Calculated properties

Calculations on ordered In0.75Al0.25Sb (space group Pmm2, no. 25) with DFT (PBEsol) yield a V/N of 33 Å3/atom.
With HISS, we obtain for MnIr3Al2 (space group P-3m1, no. 164) a V/N of 14 Å3/atom.
With PET-OMAD-S (machine-learned potential), we obtain for Ag2GaScS4 (space group I-4, no. 82) a V/N of 22 Å3/atom.
With r2SCAN+D3(BJ), we obtain for 1T-tin(IV) selenide (space group P-3m1, no. 164) a V/N of 26 Å3/atom. When SnSe2 (P-3m1) is measured, the volume is 25.64 Å³/atom (diffraction).
Calculations on BaCa3SbTe2Cl (space group Immm, no. 71) with hybrid DFT (HSE06) yield a V/N of 35 Å3/atom.
Calculations on purple plague (AuAl2) (space group Fm-3m, no. 225) with PET-OMat-S (machine-learned potential) yield a V/N of 18 Å3/atom. Experiment gives it a volume of 18.00 Å³/atom (diffraction).
With DFT (PBEsol), we obtain for Ca2RuRhN2 (space group Pmmm) a V/N of 15 Å3/atom.
Calculations on Al5NP3As (space group R3m, no. 160) with MACE-MPA-0 (machine-learned potential) yield a V/N of 19 Å3/atom.
With vdW-DF2, we obtain for HgPbF6 (space group R-3, no. 148) a V/N of 17 Å3/atom.
Calculations on NaO (sodium peroxide) (space group P-6m2, no. 187) with DFT (PBEsol) yield a V/N of 13 Å3/atom. When NaO (P-62m) is measured, the volume is 12.40 Å³/atom (diffraction).
With vdW-DF, we obtain for NaSr2LaSe4 (space group P2/m, no. 10) (under biaxial strain of -0.5% in the (001) plane) a V/N of 31 Å3/atom.
With rVV10, we obtain for AlGaS2F2 (space group Pm) a V/N of 19 Å3/atom.
Calculations on Sc2Se2Te (space group R3m, no. 160) with r2SCAN+rVV10 yield a V/N of 26 Å3/atom.
Calculations on K4NiSb2S8 (space group P-1, no. 2) with HISS+SOC yield a V/N of 29 Å3/atom.
With DFT (r2SCAN), we obtain for Zr2VMn (space group R-3m, no. 166) (remark: doubtful) a V/N of 19 Å3/atom.
Calculations on TlPO4 (space group Cmcm) with DFT (PBEsol) yield a V/N of 13 Å3/atom. In the lab, TlPO4 (Cmcm) shows a volume of 12.73 Å³/atom (diffraction).